First-principles data

FeVSbO6 (P42nm)
functional: PBE+U
net magnetic moment: 0.4 μB per atom

rhombohedral ZnSiSe₃ (R3c, no. 161), on the lattice of ZnSiS3
functional: PBE
shear modulus (Hill average): 38.81 GPa
Young's modulus (Hill average): 107.1 GPa
elastic constant C11: 214.4 GPa
elastic constant C12: 135.0 GPa
elastic constant C13: 111.8 GPa

orthorhombic Ga₂AlSb₃ (gallium aluminum antimonide) (Imm2, no. 44), +1% uniaxial strain along [100]
functional: PBE
volume: 30 Å³ per atom

monoclinic MgZnSe₂ (magnesium zinc selenide) (Cm, no. 8), +0.8% biaxial strain in the (100) plane
functional: PET-MAD-S 1.6 (machine-learned potential)
energy relative to the unstrained cell: 0.920 meV/atom
mean in-plane stress, positive in tension: 0.731 GPa

trigonal InGa₂P₂As (P3m1, no. 156), at 2 GPa
functional: GW (G0W0@PBE)
calculated smallest direct gap: 0.779 eV

ferroelectric cesium dihydrogen phosphate
functional: PBEsol
static dielectric constant: 8
measured: CsH2PO4 (P21/m): static permittivity = 6.15 (285 K, at 9.5 GHz)

rhombohedral In₂NAs (R3m, no. 160), -3% biaxial strain in the (11-20) plane
functional: PET-MAD-S 1.6 (machine-learned potential)
energy relative to the unstrained cell: 18.58 meV/atom
mean in-plane stress, positive in tension: -4.774 GPa

trigonal CdHg₂S₃ (cadmium mercury sulfide) (P3m1, no. 156)
functional: PBE
remark: doubtful: the k-mesh, or the interpolation on it, may be too coarse
shear modulus (Hill average): 15.23 GPa
Young's modulus (Hill average): 41.59 GPa
elastic constant C11: 77.82 GPa
elastic constant C12: 41.87 GPa
elastic constant C44: 13.23 GPa
Poisson's ratio (Hill average): 0.365

trigonal TaSi₅C₃Ge₃ (P3m1, no. 156)
functional: LDA (VWN)
density of states within about 0.4 eV of the Fermi level: 0.317 states/eV per atom

CV2 (P-3m1), +2.25% biaxial strain in the (0001) plane, other dimensions held
functional: MACE-MPA-0 (machine-learned potential)
lowest optical phonon at the zone centre (negative if imaginary): 183.5 cm⁻¹

hexagonal TaMoS₄ (tantalum molybdenum sulfide) (P6̄m2, no. 187), +3% biaxial strain in the (0001) plane
functional: PBE+D3(BJ)
density of states within about 0.2 eV of the Fermi level: 0.410 states/eV per atom
energy relative to the unstrained cell: 25.32 meV/atom
mean in-plane stress, positive in tension: 7.303 GPa

monoclinic TaVSe₅ (tantalum vanadium selenide) (C2/m, no. 12)
functional: LDA
density of states within about 0.4 eV of the Fermi level: 0.531 states/eV per atom

hexagonal In₂GaAlSe₆ (indium gallium aluminum selenide) (P6̄m2, no. 187)
functional: LDA
formation energy: -0.5 eV per atom

hexagonal WMoS₂Te₂ (P6̄m2, no. 187), -4.5% uniaxial strain along [1-100]
functional: rVV10
remark: without LO-TO splitting
highest zone-center phonon frequency: 391 cm⁻¹

SnGe2SeTe2 (Imm2)
functional: PBE
volume: 28 Å³ per atom

trigonal HfSi₄C₅ (P3m1, no. 156)
functional: r2SCAN
volume: 11 Å³ per atom

Mo2S3Se (P21/m), +2.4% biaxial strain in the (001) plane
functional: HSE06@PBE
calculated smallest direct gap: 1.746 eV

ZrPtSe2Te2, sheet, +3% biaxial strain in its plane
functional: HSE06@PBE
calculated band gap: 0.9 eV

tetragonal Li₄VH₄ (lithium vanadium hydride) (I4/m, no. 87)
functional: PET-OMat-S (machine-learned potential)
remark: not the ground state; doubtful: it relaxed to a cell whose proportions differ from the given one's by over 8%
volume: 10 Å³ per atom

tetragonal cadmium manganite (I4₁/a, no. 88)
functional: SevenNet-0 (machine-learned potential)
remark: not the ground state
volume: 12 Å³ per atom

Mg2AsCl (R3m), +0.75% uniaxial strain along [0001]
functional: PBE
lattice constant a: 4.380 Å
lattice constant c: 19.88 Å
density: 2.399 g/cm³
mean distance to the nearest neighbour: 2.550 Å
shortest distance from As to its first shell of neighbours: 2.477 Å
longest distance from As to its first shell of neighbours: 2.544 Å

MgCdZnTe3 (P3m1), -0.5% biaxial strain in the (0001) plane
functional: PBEsol
hole mass (harmonic mean over directions): 0.215 m_e

V4CN3 (Cmmm)
functional: PBEsol
density of states within about 0.2 eV of the Fermi level: 0.746 states/eV per atom

orthorhombic CoPd intermetallic (Cmmm, no. 65), +2% uniaxial strain along [001], other dimensions held
functional: EAM (force field)
energy relative to the unstrained cell: 3.736 meV/atom
uniaxial stress, positive in tension: 4.511 GPa

B2 nickel monoaluminide (Pm3̄m, no. 221), -1.5% biaxial strain in the (001) plane
functional: MACE-MPA-0 (machine-learned potential)
energy relative to the unstrained cell: 2.413 meV/atom
mean in-plane stress, positive in tension: -2.008 GPa

hexagonal Sc₂ZnSnO₆ (scandium zinc tin oxide) (P6̄m2, no. 187)
functional: MACE-MPA-0 (machine-learned potential)
bulk modulus: 146 GPa

rhombohedral SnPbSSe (R3m, no. 160)
functional: MACE-MPA-0 (machine-learned potential)
shear modulus (Hill average): 19.19 GPa
Young's modulus (Hill average): 50.39 GPa
elastic constant C11: 71.49 GPa
elastic constant C12: 29.09 GPa
elastic constant C13: 36.42 GPa
elastic constant C33: 57.87 GPa

orthorhombic InVO₃ (indium vanadium oxide) (Pnma, no. 62)
functional: PET-OMat-S (machine-learned potential)
lowest optical phonon at the zone centre (negative if imaginary): -27.68 cm⁻¹

Ta2TiVC4 (C2/m)
functional: PBE
volume: 10 Å³ per atom

orthorhombic CdZnSSe (Pmm2, no. 25), +1.6% biaxial strain in the (001) plane, other dimensions held
functional: HSE06@PBE
calculated smallest direct gap: 1.674 eV
measured: Cd0.5Zn0.5S0.5Se0.5 (wurtzite, P63mc): band gap = 2.45 eV (film, 300 K, optical transmission)

orthorhombic Sn₂Si (tin silicide) (Imma, no. 74), -0.5% uniaxial strain along [010]
functional: vdW-DF
volume: 32 Å³ per atom

tetragonal magnesium titanate (P4mm, no. 99)
functional: rev-vdW-DF2
volume: 12 Å³ per atom
measured: MgTiO3 (R-3): volume = 10.25 Å³/atom (diffraction)